When MnPtNi2 (space group Pmmm) is calculated with MACE-MPA-0 (machine-learned potential), the VRH shear modulus G is 81.15 GPa, the E_Hill is 211.8 GPa, the Poisson's ratio from the Hill-averaged bulk and shear moduli is 0.305, the polycrystalline longitudinal sound velocity is 4.947 km s⁻¹, the polycrystalline shear wave velocity is 2.621 km s⁻¹ and the Debye temperature (elastic) is 371.8 K. We ran MACE-MPA-0 (machine-learned potential) on NbTa2O6 (space group P-3m1, No. 164) (remark: doubtful: it relaxed to a cell whose proportions differ from the given one's by over 8%) and found that its VRH shear modulus G is 63.18 GPa, its E_Hill is 177.0 GPa, its C11 is 382.8 GPa, its C12 is 246.8 GPa, its C13 is 270.6 GPa and its C33 is 334.5 GPa. We ran GFN1-xTB (tight binding) on AlGa2P3 (space group P3m1) and found that its VRH shear modulus G is 38.07 GPa, its E_Hill is 96.51 GPa, its C11 is 127.1 GPa, its C12 is 44.35 GPa, its C13 is 36.74 GPa and its C33 is 133.1 GPa. We ran Stillinger-Weber (force field) on Cd2Zn2SSe3 (space group Pm, No. 6) and found that its VRH shear modulus G is 34.13 GPa, its E_Hill is 87.15 GPa, its Poisson's ratio from the Hill-averaged bulk and shear moduli is 0.277, its polycrystalline longitudinal sound velocity is 4.563 km s⁻¹, its polycrystalline shear wave velocity is 2.536 km s⁻¹ and its Debye temperature (elastic) is 289.8 K. We ran SevenNet-l3i5 (machine-learned potential) on NiCuAl5 (space group Cm, No. 8) and found that its VRH shear modulus G is 35.19 GPa, its E_Hill is 94.83 GPa, its Poisson's ratio from the Hill-averaged bulk and shear moduli is 0.347, its polycrystalline longitudinal sound velocity is 5.981 km s⁻¹, its polycrystalline shear wave velocity is 2.892 km s⁻¹ and its Debye temperature (elastic) is 396.9 K. We ran PET-OMat-S (machine-learned potential) on TaNb2P3 (space group C2/m, No. 12) and found that its VRH shear modulus G is 54.02 GPa, its E_Hill is 146.1 GPa, its Poisson's ratio from the Hill-averaged bulk and shear moduli is 0.352, its polycrystalline longitudinal sound velocity is 5.497 km s⁻¹, its polycrystalline shear wave velocity is 2.627 km s⁻¹ and its Debye temperature (elastic) is 347.3 K. When HfZr3O8 (space group Immm, No. 71) is calculated with MACE-MPA-0 (machine-learned potential), the VRH shear modulus G is 89.98 GPa and the E_Hill is 234.6 GPa. When marcasite FeS2 (space group Pnnm, No. 58) is calculated with DFT-PBE, the VRH shear modulus G is 125.5 GPa, the E_Hill is 293.4 GPa, the Poisson's ratio from the Hill-averaged bulk and shear moduli is 0.169, the polycrystalline longitudinal sound velocity is 8.064 km s⁻¹ and the polycrystalline shear wave velocity is 5.091 km s⁻¹. In experiments on FeS2 (pyrite, Pa-3), the shear modulus is 125.7 GPa (single crystal, 298 K), the Young's modulus is 299.9 GPa, the Poisson's ratio is 0.137, the longitudinal speed of sound is 8.4 km/s and the transverse speed of sound is 5.166 km/s. When FeRu (space group Fd-3m, No. 227) is calculated with PET-OMat-S (machine-learned potential) (remark: not the ground state), the VRH shear modulus G is 100.4 GPa, the E_Hill is 243.3 GPa, the maximum phonon frequency at Γ (simulation cell) is 215.9 cm⁻¹, the energy relative to the ordered R-3m structure is 0.401 meV per atom, the Poisson's ratio from the Hill-averaged bulk and shear moduli is 0.211 and the polycrystalline longitudinal sound velocity is 5.214 km s⁻¹. When ScNbMo2Fe2 (space group Imm2, No. 44) is calculated with SevenNet-l3i5 (machine-learned potential), the VRH shear modulus G is 38.54 GPa and the E_Hill is 107.9 GPa. When ZnGeN2 (space group R3m, No. 160) is calculated with DFT-PBEsol, the VRH shear modulus G is 77.83 GPa, the E_Hill is 201.4 GPa, the C11 is 285.8 GPa, the C12 is 120.7 GPa, the C13 is 83.79 GPa and the C33 is 317.9 GPa. We ran MACE-MPA-0 (machine-learned potential) on HfNbC2 (space group P-6m2, No. 187) and found that its VRH shear modulus G is 41.49 GPa, its E_Hill is 117.4 GPa, its C11 is 335.7 GPa, its C12 is 195.4 GPa, its C13 is 140.1 GPa and its C33 is 447.1 GPa. We ran SevenNet-0 (machine-learned potential) on In3Ga2Sb2As3 (space group R3m, No. 160) and found that its VRH shear modulus G is 16.46 GPa, its E_Hill is 43.63 GPa, its C11 is 61.78 GPa, its C12 is 29.71 GPa, its C13 is 29.96 GPa and its C33 is 73.11 GPa. When Sc2InAl2N5 (space group I4/mmm, No. 139) is calculated with MACE-MPA-0+D3(BJ) (machine-learned potential), the VRH shear modulus G is 138.9 GPa, the E_Hill is 342.6 GPa, the C11 is 424.3 GPa, the C12 is 89.57 GPa, the C13 is 126.6 GPa and the C33 is 390.4 GPa. We ran DFT-PBEsol on Ga4PSb3 (space group P-43m) and found that its VRH shear modulus G is 34.15 GPa, its E_Hill is 85.48 GPa, its C11 is 90.05 GPa, its C12 is 41.03 GPa and its C44 is 42.64 GPa. When SnSi7 (space group I-42m, No. 121) is calculated with GFN1-xTB (tight binding), the VRH shear modulus G is 40.44 GPa, the E_Hill is 104.9 GPa, the C11 is 125.6 GPa, the C12 is 67.03 GPa, the C13 is 66.13 GPa and the C33 is 125.1 GPa. We ran MACE-MPA-0 (machine-learned potential) on wurtzite SiGe (space group P63mc) and found that its VRH shear modulus G is 46.44 GPa, its E_Hill is 116.0 GPa and its structural energy difference relative to the I-4m2 form is 17.74 meV per atom. We ran PET-MAD-S 1.6 (machine-learned potential) on HfZr2Ta2N5 (space group R-3m, No. 166) and found that its VRH shear modulus G is 110.8 GPa, its E_Hill is 288.2 GPa, its C11 is 381.5 GPa, its C12 is 151.5 GPa, its C13 is 189.7 GPa and its C33 is 340.8 GPa. When BN (space group F-43m, No. 216) is calculated with GFN1-xTB (tight binding), the VRH shear modulus G is 359.4 GPa, the E_Hill is 824.7 GPa, the structural energy difference relative to the P-6m2 form is -116.3 meV per atom, the Poisson's ratio from the Hill-averaged bulk and shear moduli is 0.147 and the empirically predicted hardness H_V is 54.27 GPa. As measured, it has a shear modulus of 405 GPa (cubic, polycrystal, 298 K, binderless sintered, grain size 2-12 um), a Young's modulus of 850 GPa (cubic, polycrystal, bulk, 100 nm indent depth, nanoindentation), a Poisson's ratio of 0.12 (single crystal, dense-aggregate value from single-crystal elastic constants) and a Knoop hardness of 4700 kgf/mm² (cubic, 298 K). We ran MACE-MPA-0 (machine-learned potential) on GeSi4C5 (space group P3m1) and found that its VRH shear modulus G is 148.8 GPa, its E_Hill is 359.8 GPa, its C11 is 432.4 GPa, its C12 is 118.4 GPa, its C13 is 61.91 GPa and its C33 is 504.0 GPa. We ran SevenNet-0 (machine-learned potential) on Fe2Co3Ni3 (space group P-4m2) and found that its VRH shear modulus G is 48.45 GPa, its E_Hill is 132.3 GPa, its C11 is 200.2 GPa, its C12 is 140.3 GPa, its C13 is 146.8 GPa and its C33 is 205.4 GPa. When InGa2BAs4 (space group P3m1, No. 156) is calculated with PET-OMat-S (machine-learned potential), the VRH shear modulus G is 32.89 GPa, the E_Hill is 84.17 GPa, the C11 is 101.3 GPa, the C12 is 42.50 GPa, the C13 is 34.79 GPa and the C33 is 151.2 GPa. When HfWMo2N4 (space group P2/m, No. 10) is calculated with PET-OMat-S (machine-learned potential), the VRH shear modulus G is 191.9 GPa, the E_Hill is 479.0 GPa, the Poisson's ratio from the Hill-averaged bulk and shear moduli is 0.248, the polycrystalline longitudinal sound velocity is 6.901 km s⁻¹, the polycrystalline shear wave velocity is 3.994 km s⁻¹ and the Debye temperature (elastic) is 602.2 K. We ran PET-OMat-S+D3(BJ) (machine-learned potential) on Sc2In2AlN5 (space group R3m) and found that its VRH shear modulus G is 122.6 GPa, its E_Hill is 304.2 GPa, its C11 is 373.4 GPa, its C12 is 125.3 GPa, its C13 is 90.78 GPa and its C33 is 400.3 GPa.